DFT results

Cd3In3P3Se2S (Cm) was studied in r2SCAN meta-GGA, where its atomic volume equals 27 Å3/atom.
BaY2Ag3 (P4/mmm) was studied in DFT (PBEsol), where its E_f equals -0.3 eV per atom.
CaPdPtGe2 (I-4m2) was studied in optB86b-vdW, where its DOS near E_F (about ±0.2 eV) equals 0.536 states/eV per atom.
C40 WSi2 (-0.8% [11-20] uniaxial strain) was studied in PET-MAD-S 1.6 (machine-learned potential), where its energy relative to the unstrained structure equals 0.987 meV per atom and its σ_uniaxial (tensile > 0) equals -3.072 GPa.
CsZnSb (P63/mmc) was studied in r2SCAN meta-GGA, where its atomic volume equals 37 Å3/atom.
MgHg2Zn4O7 (R3m) was studied in rev-vdW-DF2 (remark: doubtful: it includes the strain energy of another functional's geometry), where its E_f equals -1.3 eV per atom.
Within DFT (PBEsol), Al3P2As (I-4m2) (at 3 GPa) is found to have a lowest optical-branch frequency at the BZ center (negative for an imaginary mode) of 95.27 cm-1, a lattice thermal conductivity at 300 K, averaged over x, y and z of 40.84 W m-1 K-1, a lattice thermal conductivity perpendicular to the c axis at 300 K of 45.59 W m-1 K-1 and an average lattice thermal conductivity of the isotopically pure crystal at 300 K of 40.84 W m-1 K-1.
Within r2SCAN meta-GGA, Cd2SiS4 (I-42m) (remark: without LO-TO splitting) is found to have an ω_max(Γ) of 529 cm-1.
Within r²SCAN+D3(BJ), BaSb2O6 (C2/m) is found to have an ε(0) of 10.
Pb3GeS4 (Amm2) was studied in MACE-MPA-0 (machine-learned potential), where its E_f equals -0.4 eV per atom.
Within MACE-MPA-0 (machine-learned potential), Ba2Sc2O5 (C2/m) is found to have an E_f of -3.2 eV per atom.
Within PET-MAD-S 1.6 (machine-learned potential), InGa2AlN2As2 (Pm) is found to have an E_f of -0.3 eV per atom.
Ag2InBS4 (I-4) was studied in PET-OMat-S (machine-learned potential), where its bulk modulus K equals 66 GPa.
Within r2SCAN meta-GGA, Nb3IrNi2 (P4/mmm) is found to have a length of lattice vector a of 2.789 Å, a unit cell dimension c of 11.36 Å, a mass per unit volume of 11.05 g/cm3, an avg. NN distance r_NN of 2.720 Å and an average distance from Nb to its 12 nearest neighbors of 2.753 Å.
Within PET-OMAD-S (machine-learned potential), KLiSe (Pnma) is found to have a Debye temperature from elastic constants of 269.4 K.
Within HISS, α-Ti (-2.4% equibiaxial strain in (10-10)) is found to have a DOS near E_F (about ±0.2 eV) of 0.523 states/eV per atom, a Fermi-surface average of v_F of 4.531 10⁵ m/s, an energy relative to the unstrained structure of 14.94 meV per atom and a mean in-plane normal stress in the tension-positive convention of -6.293 GPa.
orthorhombic ZnSiN2 (Pna21) was studied in DSH (remark: doubtful: differences from other cells or methods may come from unequal k-meshes, smearings or other settings), where its calculated smallest direct gap equals 5.873 eV.
Within rVV10, PtSeSO8 (Cm) (+1.6% (010) biaxial strain, out-of-plane dimension fixed) is found to have a lowest optical-branch frequency at the BZ center (negative for an imaginary mode) of 70.42 cm-1.
RbYSTe (R3m) was studied in r2SCAN meta-GGA (remark: without LO-TO splitting), where its ω_max(Γ) equals 237 cm-1.
Y3RuNi2 (P4/mmm) (in the Y3RuAu2 lattice) was studied in optB88-vdW, where its DOS near E_F (about ±0.2 eV) equals 0.598 states/eV per atom.
Within DFT (PBEsol), In3BN3P (P3m1) (+2% (11-20) biaxial strain, out-of-plane dimension fixed) is found to have a lowest optical-branch frequency at the BZ center (negative for an imaginary mode) of 59.82 cm-1.
Within DFT (PBEsol), CoPt (R-3m) is found to have an E_f of 0.0 eV per atom. When CoPt (P4/mmm) is measured, the formation enthalpy is -25 kJ/mol (thermochemical compilation).
TiCu4 (I4/m) was studied in HSEsol, where its DOS near E_F (about ±0.2 eV) equals 0.349 states/eV per atom.
Within r2SCAN meta-GGA, Hf3BN2 (Immm) (-2.25% biaxial strain in the (001) plane, other dimensions held) is found to have an avg. NN distance r_NN of 2.251 Å, a distance from boron to the closest atom in its first coordination shell of 2.251 Å and a distance from B to its farthest first-shell neighbor of 2.301 Å.
TaNi2Ga (P4/mmm) (on the lattice of VNi2Ga) was studied in HISS, where its DOS near E_F (about ±0.2 eV) equals 0.490 states/eV per atom and its Fermi-surface average of v_F equals 6.121 10⁵ m/s.
Within OFR2, Mg2SnGe2O8 (C2/m) is found to have an E_f of -2.0 eV per atom.
In2Hf2O7 (C2/m) was studied in BLYP, where its atomic volume equals 16 Å3/atom.
Pb3Sn2SeTe4 (I4mm) (+2.4% strain along [100], no Poisson relaxation) was studied in DFT (PBEsol) (remark: without LO-TO splitting), where its ω_max(Γ) equals 122 cm-1.
Within r²SCAN+D3(BJ)+SOC, Cs4Sr4AsPBi2 (I4mm) is found to have an atomic volume of 44 Å3/atom.
Within DD-r²SCANH, β-Bi2Ti4O11 (-1% equibiaxial strain in (001)) is found to have a calculated electronic band gap of 3.9 eV. Experiment gives unstrained Bi2Ti4O11 (monoclinic, C2/c) an optical gap of 3.24 eV (powder, UV-Vis diffuse reflectance).
Within HSE06 hybrid DFT, Ba3SnS4 (Pmm2) (at 8 GPa) is found to have an atomic volume of 26 Å3/atom.
Ti2BiSb3 (Fmm2) was studied in BEEF-vdW, where its atomic volume equals 23 Å3/atom.